DFT results

Q: What does MACE-MPA-0 (machine-learned potential) give for Mg2GeO4 [Imma] (remark: without LO-TO splitting)?
A: The top zone-centre optical mode is 746 cm⁻¹.
In experiments on Mg2GeO4 (Fd-3m), the highest zone-centre phonon is 777 cm⁻¹ (powder, Raman).

Q: What does MACE-MPA-0 (machine-learned potential) give for CrRhNi6 [Fmmm] (remark: without LO-TO splitting)?
A: The top zone-centre optical mode is 250 cm⁻¹.

Task: estimate the PET-OMat-S (machine-learned potential) result for RhNiCuAl [Pmmm] (remark: without LO-TO splitting).
Answer: top zone-centre optical mode 347 cm⁻¹

Q: What does PET-MAD-S 1.6 (machine-learned potential) give for C4H7BrAtNS2 [Cc] (remark: without LO-TO splitting)?
A: The top zone-centre optical mode is 3116 cm⁻¹.

Q: What does DFT-PBEsol give for Zr2CoPtCu2Sn2 [P-4m2] (remark: without LO-TO splitting)?
A: The top zone-centre optical mode is 224 cm⁻¹.

Task: estimate the DFT-PBEsol result for Rb2WBr2I4 [I4/mmm] (remark: without LO-TO splitting).
Answer: top zone-centre optical mode 215 cm⁻¹

Q: What does MACE-MPA-0 (machine-learned potential) give for ordered Cd0.2Hg0.2Zn0.6O [R3m] (remark: without LO-TO splitting)?
A: The top zone-centre optical mode is 548 cm⁻¹.

Q: What does PET-OMat-S (machine-learned potential) give for CeNiSi [P63/mmc] (remark: without LO-TO splitting)?
A: The top zone-centre optical mode is 323 cm⁻¹.

Task: estimate the DFT-PBEsol result for Ta7Pd [Pm-3] (remark: without LO-TO splitting).
Answer: top zone-centre optical mode 234 cm⁻¹

Q: What does DFT-PBEsol give for CuMg5 [P4/mmm] (remark: without LO-TO splitting)?
A: The top zone-centre optical mode is 264 cm⁻¹.

Task: estimate the MACE-MPA-0 (machine-learned potential) result for Ba2Au3 [R-3m] (remark: without LO-TO splitting).
Answer: top zone-centre optical mode 104 cm⁻¹

Q: What does PET-OMat-S (machine-learned potential) give for Ru3Rh2NiAl2 [P4/mmm] (remark: without LO-TO splitting)?
A: The top zone-centre optical mode is 324 cm⁻¹.